crystal; symmetry; system; method; remark; result; experiment
In₂Ga₂STe₅; Cm; +4.5% (100) biaxial strain; HSE06; -; V/N 35.7 Å³ per atom; -
SrRh₆Sn₃As (strontium rhodium tin arsenide); P-6m2; shear strain of +2.25% between the [11-20] and [1-100] directions; PBEsol; -; calculated electronic band gap 0.00 eV; -
SrCaNi8Sn4; I422; +2.4% biaxial strain in the (110) plane; r2SCAN; -; "near-Fermi-level density of states (DOS, window half-width ≈ 0.4 eV) 0.704 states/eV per atom; E(ε) − E(0) 7.654 meV atom⁻¹; mean in-plane normal stress in the tension-positive convention 3.188 GPa"; -
Sr₂TaNbO₇ (strontium tantalum niobium oxide); Amm2; -; r2SCAN; -; V/N 14.1 Å³ per atom; -
CaCdV₂O₇ (calcium cadmium vanadium oxide); C2; -; PET-OMAD-S (machine-learned potential); -; V/N 14.3 Å³ per atom; -
ordered Hf₀.₅Ti₀.₅Cr₂; Pmma; ε_[100] = -3%, uniaxial; r2SCAN; -; "a-axis lattice constant 4.765 Å; b 4.942 Å; c 7.036 Å; density 8.706 g/cm³; mean distance to the closest neighbouring atom 2.547 Å; smallest first-neighbour distance of hafnium 2.835 Å"; -
Ba₂LaSbO₆; R-3; -1.5% (0001) biaxial strain; rSCAN; -; "reciprocal of the direction-averaged inverse hole effective mass 7.446 m_0; E(ε) − E(0) 5.009 meV atom⁻¹; mean in-plane normal stress in the tension-positive convention -3.116 GPa"; -
Pb₄CdTe₅ (lead cadmium telluride); C2/m; at p = 3 GPa; PBEsol; -; V/N 30.3 Å³ per atom; -
YCl₃ (yttrium chloride); Pmmn; -; optPBE-vdW; -; "lowest photon energy hν with α ≥ 10 μm⁻¹ 4.334 eV; R(589 nm) 10.62 %; 589 nm refractive index 1.967; k at 589 nm 0.000; 193 nm refractive index 2.578; k at 193 nm 0.723"; -
Al₄GaN₄As; I-4m2; ε_[001] = -1.5%, uniaxial; r2SCAN; -; "near-Fermi-level density of states (DOS, window half-width ≈ 0.2 eV) 0.097 states/eV per atom; E(ε) − E(0) 1.145 meV atom⁻¹; applied uniaxial stress (σ > 0 for tension) -1.899 GPa"; -
HfSn₄S₄Se₆; P3m1; -1% (0001) biaxial strain; r2SCAN+D3(BJ); -; "a-axis lattice constant 3.710 Å; c 30.76 Å; density 5.686 g/cm³; mean distance to the closest neighbouring atom 2.629 Å; smallest first-neighbour distance of selenium 2.668 Å; maximum first-shell Se–neighbour separation r_max 2.680 Å"; -
PbAs (lead arsenide); P-3m1; -; rev-vdW-DF2; -; E_form 0.19 eV atom⁻¹; -
RuCo₂NiAl₂ intermetallic; P3m1; -; PBEsol; -; V/N 11.7 Å³ per atom; -
Pt₇Ge (platinum germanide); Fm-3m; -; SCAN; -; near-Fermi-level density of states (DOS, window half-width ≈ 0.2 eV) 0.989 states/eV per atom; -
Hg4SSeTe2; Fmm2; -; PET-OMat-S+D3(BJ) (machine-learned potential); -; V/N 31.3 Å³ per atom; -
In₂GaP₃ (indium gallium phosphide); Immm; -; PET-OMat-S (machine-learned potential); -; V/N 19.8 Å³ per atom; -
BeCdHgTe₃ (beryllium cadmium mercury telluride); Cm; -; GLLB-SC; -; reciprocal of the direction-averaged inverse hole effective mass 0.211 m_0; -
Ni₆CoSi₇ (nickel cobalt silicide); P4/mmm; -0.5% (100) biaxial strain; r2SCAN; -; "near-Fermi-level density of states (DOS, window half-width ≈ 0.4 eV) 0.332 states/eV per atom; E(ε) − E(0) 0.210 meV atom⁻¹; mean in-plane normal stress in the tension-positive convention -0.538 GPa"; -
CoPSe; P21/c; -; r2SCAN; -; E_form -0.49 eV atom⁻¹; -
MgPt₂ intermetallic; Pnma; -; HSE06; -; calculated electronic band gap 0.00 eV; -
zinc-blende InSb; F-43m; -; SG4; -; V/N 34.6 Å³ per atom; volume 33.98 Å³/atom (diffraction)
demicheleite-(Br) (BiSBr); -; -; r2SCAN+D3(BJ); -; V/N 27.5 Å³ per atom; volume 26.00 Å³/atom (diffraction)
Al₂PoTe₂; Imm2; -; HSEsol; -; electron effective mass 0.15 m_0; -
Y₂OsPt₃Si₄ (yttrium osmium platinum silicide); P-4m2; +2.4% (001) biaxial strain; r2SCAN; -; strain perpendicular to the (001) plane -2.217 %; -
Ca₂MgAg₄In₃ intermetallic; P-4m2; -; PET-MAD-S 1.6 (machine-learned potential); -; "C11 46.96 GPa; C12 52.43 GPa; C13 48.93 GPa; C33 84.96 GPa; C44 23.19 GPa"; -
FeCo8; I4/mmm; +2% uniaxial strain along [110]; HSE06; -; "near-Fermi-level density of states (DOS, window half-width ≈ 0.2 eV) 0.270 states/eV per atom; spin polarization around the Fermi energy -28.54 %; maximum atom-resolved spin moment 3.278 μB"; -
La₆TiNbBi₁₀ intermetallic; P-31m; -0.5% (0001) biaxial strain; PBEsol; doubtful; E(ε) − E(0) 0.471 meV atom⁻¹; -
FeZn₆ intermetallic; Fm-3m; FM; AM05; doubtful; spin polarization around the Fermi energy 19.96 %; -
CdGeO2; Cm; -; vdW-DF-C09; -; electron effective mass 0.46 m_0; -
Cu₄ZnHgSn₂Se₆Te₂; Cm; ε_[010] = -3%, uniaxial; r2SCAN; -; V/N 25.0 Å³ per atom; -
ordered CdTe₀.₇₅Se₀.₂₅; P-43m; -0.8% (001) biaxial strain; PET-MAD-S 1.6 (machine-learned potential); -; V/N 33.4 Å³ per atom; -
PbSnZn₂Te₄ (lead tin zinc telluride); C2/m; -; MACE-MPA-0 (machine-learned potential); doubtful: it relaxed to a cell whose proportions differ from the given one's by over 8%; min. optical phonon freq. at Γ (imag. as negative) -26.99 cm⁻¹; -